Simulation summary

Compound & Space group & Case & Theory & Remark & Result & lab value \\
\hline
SrTa$_{2}$O$_{6}$ & P4/mmm & - & r²SCAN0 & - & theoretical direct band gap 5.285 eV & SrTa2O6 (orthorhombic, Pnma): band gap = 4.4 eV \\
W2MoReSe8 & Imm2 & +2% biaxial strain in the (010) plane & r²SCAN+D3(BJ) & - & theoretical E$_{gap}$ 0.0 eV & - \\
MoIr$_{8}$ & I4/mmm & - & hybrid DFT (HSE06) & - & density of states N(E) averaged over approximately E$_{F}$ ± 0.2 eV 0.581 states/eV per atom & - \\
PbBiTe$_{3}$ & P2$_{1}$/m & lattice fixed to that of GeBiTe$_{3}$ & rev-vdW-DF2 & - & density of states N(E) averaged over approximately E$_{F}$ ± 0.2 eV 0.505 states/eV per atom & - \\
PdS & P6$_{3}$/mmc & (0001) plane strained biaxially by +2% & DFT (PBEsol) & - & density of states N(E) averaged over approximately E$_{F}$ ± 0.2 eV 0.527 states/eV per atom; elastic strain energy 6.589 meV/atom; mean in-plane normal stress in the tension-positive convention 3.508 GPa & - \\
MoSe3 & Imma & - & PBEsol+DMFT & - & maximum long-time d-shell magnetic moment in the paramagnetic phase 0.365 Bohr magnetons; largest equal-time local magnetic moment of any d shell 1.824 Bohr magnetons; m*/m$_{band}$ 1.237 & - \\
Ba$_{4}$Ca$_{2}$SnGeTe$_{8}$ & C2/m & shear strain of +4.5% between the [001] and [010] directions & DFT (r2SCAN) & - & elastic strain energy 9.036 meV/atom; shear stress component 1.725 GPa & - \\
tetragonal double perovskite Sr$_{2}$FeNbO$_{6}$ & - & - & PBEsol+DMFT & not the ground state & maximum long-time d-shell magnetic moment in the paramagnetic phase 4.674 Bohr magnetons; largest equal-time local magnetic moment of any d shell 4.705 Bohr magnetons & - \\
TiNbRh$_{6}$Ga$_{4}$ & Cmmm & - & DFT (PBEsol) & - & density of states N(E) averaged over approximately E$_{F}$ ± 0.4 eV 0.473 states/eV per atom; G$_{Hill}$ 92.77 GPa; Hill Young's modulus E$_{H}$ 244.1 GPa; Poisson's ratio from the Hill-averaged bulk and shear moduli 0.316; longitudinal sound velocity v$_{l}$ (polycrystalline) 5.780 km s⁻¹; transverse elastic wave velocity in the polycrystal 2.998 km s⁻¹ & - \\
Y$_{3}$Ni$_{2}$Ag$_{3}$ & P$\bar{6}$2m & (0001) plane strained biaxially by -1% & DFT (r2SCAN) & - & elastic strain energy 1.465 meV/atom; mean in-plane normal stress in the tension-positive convention -1.216 GPa & - \\
SnPo & F-43m & - & PET-MAD-S 1.6 (machine-learned potential) & without LO-TO splitting & highest optical phonon frequency at Γ 104 cm^-1 & - \\
Mg$_{2}$PbHg$_{4}$Te$_{7}$ & R3m & - & hybrid DFT (HSE06) & - & theoretical direct band gap 0.660 eV & - \\
CaIn2SnO6 & R-3 & - & DFT (r2SCAN) & - & C33 113.9 GPa; C44 39.06 GPa; Poisson's ratio from the Hill-averaged bulk and shear moduli 0.263; longitudinal sound velocity v$_{l}$ (polycrystalline) 5.665 km s⁻¹; transverse elastic wave velocity in the polycrystal 3.212 km s⁻¹; Debye temperature from elastic constants 436.6 K & - \\
InB$_{3}$N$_{2}$P$_{2}$ & Pmm2 & (010) plane strained biaxially by +3% & GW (G0W0@HSE06) & - & theoretical E$_{gap}$ 0.6 eV & - \\
orthorhombic MgSiN$_{2}$ & Pna2$_{1}$ & uniaxial strain ε = +0.8% along [001] & hybrid DFT (HSE06) & - & atomic volume 11 A^3/atom & - \\
NaTlBr$_{2}$Cl$_{2}$ & Cm & - & DFT-LDA & - & average electron effective mass 0.71 mₑ & - \\
Ba$_{2}$Ca$_{2}$Sb$_{2}$Se & I4/mmm & - & WC & - & formation enthalpy -1.4 eV per atom & - \\
Fe$_{8}$Pt$_{6}$CoPd & P$\bar{1}$ & external pressure of 5 GPa & hybrid DFT (HSE06) & - & theoretical E$_{gap}$ 0.0 eV & - \\
NaLaTi$_{2}$O$_{6}$ & P4/mmm & (100) plane strained biaxially by -1% & DFT (r2SCAN) & - & lattice parameter c 7.748 Å; density 5.087 g/cc; average nearest-neighbor distance ⟨d$_{NN}$⟩ 2.073 Å; minimum first-shell distance around La 2.639 Å; largest La–ligand distance in the first coordination shell 2.729 Å; ε$_{⊥}$ (normal to the (100) plane) 0.664 % & - \\
FeSn$_{2}$ & Fddd & ferromagnetic & OFR2 & - & density of states N(E) averaged over approximately E$_{F}$ ± 0.4 eV 0.577 states/eV per atom; spin polarization around the Fermi energy -15.29 %; maximum local spin moment 2.028 Bohr magnetons & FeSn2 (I4/mcm): ordered moment = 1.7 μB (for Fe, 5 K, magnetic structure in MAGNDATA) \\
Hf$_{6}$RuRh & I4/mmm & - & DFT (PBEsol) & - & formation enthalpy -0.4 eV per atom & - \\
GeO$_{2}$ & Fm$\bar{3}$m & - & optPBE-vdW & - & formation enthalpy -1.1 eV per atom & GeO2 (phase not stated): formation enthalpy = -554.8 kJ/mol (298 K) \\
ZrTe$_{2}$O$_{6}$ & P$\bar{3}$m1 & - & SCAN+rVV10 & - & theoretical direct band gap 4.013 eV & - \\
Chevrel-phase Mo$_{3}$Se$_{4}$ & - & - & DFT (PBEsol) & - & formation enthalpy -0.6 eV per atom & - \\